[r2SCAN meta-GGA] monoclinic ordered Ga0.5Al0.5As0.5P0.5 in Cm, +1.5% uniaxial strain parallel to [100]: average volume per atom = 21.8 Å3/atom
[vdW-DF-C09] cubic CdF2, -3% uniaxial strain parallel to [110]: m_e* = 0.36 m_0 [observed: unstrained CdF2 (Fm-3m): electron mass 0.4 m_e]
[MACE-MPA-0 (machine-learned potential)] orthorhombic NaV2O5 in Cmcm: average volume per atom = 15.2 Å3/atom [observed: NaV2O5 (Pmmn): volume 12.25 Å³/atom (295 K, diffraction)]
[GGA-PBE] tetragonal Ta2Ir3Pt3B2 in P4mm, using the Hf2Ir3Pt3B2 cell parameters: average distance from each atom to its closest neighbor = 2.217 Å, mean first-shell distance ⟨R⟩ for the Ta site = 2.980 Å